Simulation summary

Task: estimate the r2SCAN+rVV10 result for monoclinic Ag4SBr2 (P21/m, #11).
Answer: average volume per atom 23.5 Å³/atom

Q: What does r2SCAN+U give for monoclinic MgGe2VO6 (P21/c, #14)?
A: The average volume per atom is 11.6 Å³/atom.

Task: estimate the r2SCAN result for rhombohedral Ra4YIr3O12 (R-3m, #166).
Answer: average volume per atom 15.2 Å³/atom

Q: What does r2SCAN give for La4Y3ScS8 (R-3m)?
A: The average volume per atom is 22.8 Å³/atom.

When Eu3Ga4Ge6 (C2/m) is measured, the volume is 22.04 Å³/atom (diffraction).
Q: What does r2SCAN give for monoclinic Eu3Ga4Ge6 (C2/m, #12)?
A: The average volume per atom is 21.8 Å³/atom.

Task: estimate the r2SCAN result for rhombohedral La2MgPt6B (R-3m, #166).
Answer: average volume per atom 18.9 Å³/atom

Task: estimate the r2SCAN result for tetragonal Ca2Au4Zn3Ge (P-4m2, #115).
Answer: average volume per atom 20.2 Å³/atom

Q: What does r2SCAN+rVV10 give for orthorhombic La2MgN (Imma, #74)?
A: The average volume per atom is 27.6 Å³/atom.

Q: What does r2SCAN give for tetragonal Pd2Zn2In (P4/mbm, #127)?
A: The average volume per atom is 15.6 Å³/atom.

Task: estimate the r2SCAN+rVV10 result for monoclinic Tl2Ba2USe6 (C2/m, #12).
Answer: average volume per atom 34.6 Å³/atom

Q: What does r2SCAN give for tetragonal Zr4Co4Ge7 (I4/mmm, #139)?
A: The average volume per atom is 15.1 Å³/atom.

Task: estimate the r2SCAN+U+rVV10 result for monoclinic ZnV2Cl6 (C2/m, #12).
Answer: average volume per atom 21.4 Å³/atom

Q: What does r2SCAN give for tetragonal Sc2VCo5B2 (P4/mbm, #127)?
A: The average volume per atom is 11.2 Å³/atom.

Q: What does r2SCAN give for tetragonal Pd14SnTe (P4/mmm, #123)?
A: The average volume per atom is 15.6 Å³/atom.

Task: estimate the r2SCAN+rVV10 result for hexagonal Ca6RuTe2 (P-62m, #189).
Answer: average volume per atom 29.4 Å³/atom

Task: estimate the r2SCAN result for tetragonal Ti3Ru2Pt (P4/mmm, #123).
Answer: average volume per atom 14.8 Å³/atom

Task: estimate the r2SCAN+rVV10 result for hexagonal Rb6NbP4 (P63mc, #186).
Answer: average volume per atom 35.8 Å³/atom

Task: estimate the r2SCAN result for monoclinic CaSc5 (Cm, #8).
Answer: average volume per atom 27.0 Å³/atom

Task: estimate the r2SCAN+rVV10 result for monoclinic Tl2Ce2US6 (C2/m, #12).
Answer: average volume per atom 29.9 Å³/atom

Q: What does r2SCAN give for orthorhombic Ca2Ga2Sn (Cmmm, #65)?
A: The average volume per atom is 23.8 Å³/atom.

Task: estimate the r2SCAN result for tetragonal V5CrGa2 (I4/mmm, #139).
Answer: average volume per atom 13.3 Å³/atom

Task: estimate the r2SCAN result for orthorhombic MgMn3Pd4 (Fmmm, #69).
Answer: average volume per atom 15.0 Å³/atom

Q: What does r2SCAN+rVV10 give for rhombohedral Rb3U3TiS8 (R-3m, #166)?
A: The average volume per atom is 28.3 Å³/atom.

Q: What does r2SCAN+U give for Tl2Ni2TeO6 (C2/m)?
A: The average volume per atom is 14.4 Å³/atom.